Compound; Symmetry; System; Method; Remark; Result; experimental value
AgTa2Sb3; P-4m2; neutral Sb monovacancy (5-fold site), 24-atom cell; DFT (PBEsol); -; "mean outward shift of the defect site's first shell of neighbours 0.052 Å; largest shift of a host atom 0.089 Å"; -
ordered PbS0.5Te0.5; R-3m; -; r2SCAN meta-GGA; -; "lattice constant a 4.423 Å; lattice constant c 21.62 Å"; -
ordered Al0.5In0.5GaCuO4; Pm; -; DFT (PBEsol); doubtful: it includes the strain energy of another functional's geometry; energy of mixing from InGaCuO4 and AlGaCuO4 in the R3m structure 2.313 meV/atom; -
Mg4SnSi3N8; C2; neutral Mg-on-Si antisite (site 2 of 2), 32-atom cell, from the pure elements; SCAN; doubtful: it includes the strain energy of another functional's geometry; formation energy 4.91 eV; -
BP; Imm2; Ge substituting for P, under -1.2% of biaxial strain in the (110) plane, 1 in 16; DFT (PBEsol); -; "lattice constant a 3.159 Å; lattice constant b 3.223 Å; lattice constant c 4.467 Å; mean distance from the doped site to its 4 nearest neighbours 2.035 Å; change in volume per atom 0.471 %"; -
W2Ga5; -; (100) film, about 14 Å thick, with Al for the outermost Ga; DFT (PBEsol); -; density of states within about 0.2 eV of the Fermi level 0.551 states/eV per atom; -
wurtzite CdS; -; (11-20) facet, 8.3 Å film; HSE06@PBE; -; electron affinity 3.98 eV; CdS (P63mc): electron affinity 4.8 eV (single crystal, photoemission)
hexagonal diamond Si; P63/mmc; (11-20) surface, 7.7 Å film, hydrogen-capped; PW91; doubtful: it includes the strain energy of another functional's geometry; surface energy relative to the bulk and H2 molecules 0.039 J/m²; -
hexagonal GaP; -; (10-10) facet, 13.3 Å film; DFT (PBE); -; ionization potential 5.23 eV; GaP (F-43m): ionisation energy 5.86 eV
HfO2; -; (001) film, about 10 Å thick; DFT-LDA; -; ionization potential 7.63 eV; -
η2-AlCu; -; (100) facet, 15.9 Å film; revPBE; -; density of states within about 0.2 eV of the Fermi level 0.249 states/eV per atom; -
ScZnAlO4; R3m; -; DFT (PBEsol); -; bulk modulus 186 GPa; -
In2AlAs2Sb; P3m1; (11-20) surface, 8.6 Å film; DFT (PBE); doubtful: it includes the strain energy of another functional's geometry; surface energy 0.34 J/m²; -
LuYIr6B2C2; P-6m2; -; DFT (PBE); -; formation energy -0.27 eV per atom; -
Nb2Cr2CN; P4mm; (110) facet, 8.6 Å film; DFT (PBE); doubtful; density of states within about 0.2 eV of the Fermi level 0.615 states/eV per atom; -
BeZnGe2As2P2; C2; -; DFT (PBEsol); -; calculated band gap 0.72 eV; -